First-principles data

According to PBE+D3(BJ), N-site C (site 3 of 4) in trigonal InGa3N4 (P3m1, No. 156) (25% C) (remark: doubtful) has a total spin magnetic moment of the cell of 0.202 μ_B and a maximum spin magnetic moment on a single atom of 0.097 μ_B.
According to GGA-PBE, Li-site In in hexagonal LiPt2Sn (P63/mmc, No. 194) (1 in 8) has a substitutional energy of 0.2 eV.
At the PET-MAD-S 1.6 (machine-learned potential) level, trigonal ScInN2 (P3m1, No. 156) shows a softest optical mode frequency at q = 0 (negative if unstable) of 128.5 1/cm.
According to PET-OMat-S (machine-learned potential), monoclinic Au2Cu3 (C2/m, No. 12) has a B_0 of 137 GPa.
According to r2SCAN+rVV10, a neutral Ge monovacancy (site 5 of 7) in rhombohedral Ge7Si3 (R3m, No. 160) (30-atom cell) has a calculated energy of the lowest unoccupied state relative to the highest occupied state of 0.000 eV.
At the PET-OMAD-S+D3(BJ) (machine-learned potential) level, an ultrathin sheet of rhombohedral Bi2Te3 (R-3m, No. 166) (1 layer) shows an energy of cleavage of 0.7 J/m².
According to DFT-LDA, a neutral Ga monovacancy in rhombohedral Ga3PO7 (R3m, No. 160) (33-atom cell) has a calculated maximum bandgap in the neighbourhood of the Fermi energy of 3.320 eV and a calculated energy of the lowest unoccupied state relative to the highest occupied state of 0.000 eV.
At the r2SCAN meta-GGA level, the (10-10) surface of In5GaN6 (P31m) (5.2 Å film) shows an ionization energy of 5.1 eV.
According to GGA-PBE, tetragonal Ca2CrWO8 (I-4m2, No. 119) has a static k value of 9.
When Ta (Im-3m) is measured, the band gap is 0 eV (a metal, no gap). According to revPBE+SOC, bcc Ta has a calculated band gap of 0.0 eV.
According to GGA-PBE, Ga-site Zn (site 1 of 2) in monoclinic GaAlN2 (Cm, No. 8) (1 in 8) has a lattice parameter a of 11.67 angstrom, a b lattice parameter of 3.169 angstrom, a unit-cell parameter c of 5.501 angstrom, a ⟨d⟩ from the doped site to its 4 NNs of 2.022 angstrom and a relative change in volume per atom of 0.381 %.
According to PET-OMAD-S (machine-learned potential), Nb-site Sn in tetragonal HfTaNbC3 (I4mm, No. 107) (1 in 5) has a substitutional energy of 5.2 eV.
According to PBE+D3, C-site B in hexagonal Si2CGe (P63mc, No. 186) (1 in 8) (remark: doubtful: it includes the strain energy of another functional's geometry) has a substitutional energy of -1.5 eV.
At the GGA-PBEsol level, a neutral Al monovacancy in full-Heusler Co2FeAl (32-atom cell) shows a total spin magnetic moment of the cell of 37.65 μ_B and a maximum spin magnetic moment on a single atom of 2.717 μ_B.
At the PBE+D2 level, a rhombohedral Al2CS(11-20) slab (R3m, No. 160) (3.5 Å film) (remark: doubtful: it includes the strain energy of another functional's geometry) shows a surface energy σ of 0.9 J/m².
According to GGA-PBEsol, monoclinic Fe5Co2Pt2Ni (P2/m, No. 10) (remark: doubtful) has a net magnetization of 1.8 μ_B/atom.
According to r2SCAN meta-GGA, In-site Pd in rhombohedral InGaTe2 (R-3m, No. 166) (1 in 7) has a lattice parameter a of 4.252 angstrom, a unit-cell parameter c of 20.70 angstrom, a ⟨d⟩ from the doped site to its 6 NNs of 2.856 angstrom and a relative change in volume per atom of -2.980 %.
According to GGA-PBE, a neutral Sn monovacancy in rutile SnO2 (under +3% of biaxial strain in the (001) plane, 24-atom cell) has an average outward displacement of the defect's nearest neighbors of 0.140 angstrom and a greatest distance moved by any host atom of 0.162 angstrom.
At the GGA-PBEsol level, orthorhombic Ta3Nb4W (Pmmm, No. 47) shows a calculated band gap of 0.0 eV.
At the GGA-PBEsol level, cubic MgCdGa4O8 (F-43m, No. 216) shows a static k value of 11.
According to PET-OMAD-S (machine-learned potential), the (100) surface of HfO2 (Pca21) (7.8 Å film) has a surface energy σ of 1.4 J/m².
According to GGA-PBE, orthorhombic TiTa2NbAl12 (Pmmm, No. 47) has a lattice parameter a of 3.850 angstrom, a b lattice parameter of 7.703 angstrom and a unit-cell parameter c of 8.609 angstrom.
According to GGA-PBE, Fe-site Cu (site 1 of 2) in orthorhombic NiFe (Cmmm, No. 65) (1 in 18) has a DOS within ~0.4 eV of E_F of 0.895 states/eV per atom, a spin polarisation of the electronic states near the Fermi level of -53.74 %, a total spin magnetic moment of the cell of 57.13 μ_B and a maximum spin magnetic moment on a single atom of 2.744 μ_B.
At the GGA-PBE level, orthorhombic ZrSnHf2Si4O16 (Immm, No. 71) shows a mean interatomic distance between zirconium and its 6 nearest neighbouring atoms of 2.077 angstrom.
According to GGA-PBEsol, P-site Te (4-fold site) in monoclinic Au2P3 (C2/m, No. 12) (16.7% Te) has a calculated energy of the lowest unoccupied state relative to the highest occupied state of 0.000 eV.
According to vdW-DF-cx, a cubic Al2Ti(111) slab (Fm-3m, No. 225) (7.1 Å film) (remark: doubtful: the cells may differ in a second way, such as a distortion that only some of them made, so their differences needn't come from the stated change) has a DOS within ~0.2 eV of E_F of 0.971 states/eV per atom.
According to HSE03, an ultrathin sheet of Hf4Zr2Se11S has an ionization energy of 5.9 eV.
According to HSE06@PBE, a neutral Se monovacancy (3-fold site) in a sheet of Sb2Se3 (35-atom cell) (remark: doubtful) has an electron affinity of 4.3 eV.
According to HSE06 hybrid DFT, an orthorhombic Li2HOI(001) slab (Pnma, No. 62) (6.6 Å film) has a calculated band gap of 4.9 eV.
According to GGA-PBE, tetragonal Ba2Pb2Zr3NbO12 (I4mm, No. 107) (remark: doubtful: it includes the strain energy of another functional's geometry) has an alloy formation enthalpy from the P4/mmm parent compounds BaPbNb2O6 and BaPbZr2O6 of 17.18 meV atom⁻¹.
According to GGA-PBEsol, a neutral Fe-on-Ga antisite in cubic MnFeCoGa (F-43m, No. 216) (32-atom cell, from the pure elements) (remark: doubtful) has a formation energy E_f of 0.8 eV.
According to r2SCAN meta-GGA, C-site O (next to 2 Hf and 4 Zr) in tetragonal HfZrC2 (P4/mmm, No. 123) (6.25% O) has a DOS within ~0.4 eV of E_F of 0.154 states/eV per atom.